First-principles data

Formula	Symmetry	Case	experimental value	Theory	Remark	Result
Ba2 F6 O1 Ti1	Cc, No. 9	-3% strain applied along the [010] axis	unstrained Ba2 F6 O1 Ti1 (Cc): volume = 15.49 Å³/atom (diffraction)	PET-OMat-S (machine-learned potential)	-	volume per atom 16.0 Å³/atom
SnC2O6	C222	-	-	HSE06@PBE	-	computed electronic band gap 3.75 eV
Co1 Fe3	Imm2, No. 44	-	-	DFT (PBEsol)	doubtful	mass per unit volume 9.585 g cm⁻³; average nearest-neighbor distance 2.373 Å; cell length a 2.426 Å; b-axis lattice constant 7.697 Å; c-axis lattice parameter 4.203 Å; average distance from the Fe site to its 12 nearest neighbors 2.403 Å
cryolite-type Na3ScCl6	-	-1.6% (001) biaxial strain	-	DFT (PBE)	-	strain-induced change in total energy 1.713 meV atom⁻¹; mean in-plane stress (negative in compression) -0.697 GPa
Co1 Se1	P63/mmc, No. 194	-	-	DFT (PBEsol)	without LO-TO splitting	highest optical phonon frequency at Γ 252 cm-1
Co3 Ni3 Pd4	Cm, No. 8	-2.4% strain applied along the [100] axis	-	DFT-LDA	-	N(E) within ~0.2 eV of E_F 1.224 states/eV per atom; spin polarization around the Fermi energy -74.02 %; largest on-site spin moment 1.822 μ_B
Br3 Li6 N1	Fm-3m, No. 225	-	-	SevenNet-l3i5+D3(BJ) (machine-learned potential)	-	energy per atom referenced to the I4/m structure 32.90 meV atom⁻¹
Na1 O2 Pb1	P4/mmm, No. 123	-	-	DFT (PBEsol)	without LO-TO splitting	highest optical phonon frequency at Γ 419 cm-1
Pb1 Se1	Cmcm, No. 63	-	Pb1 Se1 (Fm-3m): volume = 28.45 Å³/atom (120 K, diffraction)	rVV10	-	volume per atom 29.9 Å³/atom
AsGaSe2Te	Cm	-	-	rev-vdW-DF2	-	formation energy -0.22 eV atom⁻¹
SrAuBi	P63/mmc	-	-	LAK	doubtful: it includes the strain energy of another functional's geometry	formation energy -0.75 eV atom⁻¹
Hf2 Re1 S5 Se3 W1	Pm, No. 6	-	-	PBE+D3(BJ)	-	computed electronic band gap 0.00 eV
ZnPbAl	P4mm	-	-	SevenNet-0 (machine-learned potential)	without LO-TO splitting	highest optical phonon frequency at Γ 204 cm-1
Cl3 Cs1 Cu2	Cmcm, No. 63	+3% (001) biaxial strain	-	DFT (PBEsol)	-	electron effective mass 0.41 mₑ
B2 PtMn	-	pressure: 10 GPa	-	DFT (PBEsol)	without LO-TO splitting	highest optical phonon frequency at Γ 232 cm-1
Bi1 O3 Ru1	R3c, No. 161	-	-	DFT (PBE)	-	N(E) within ~0.2 eV of E_F 0.685 states/eV per atom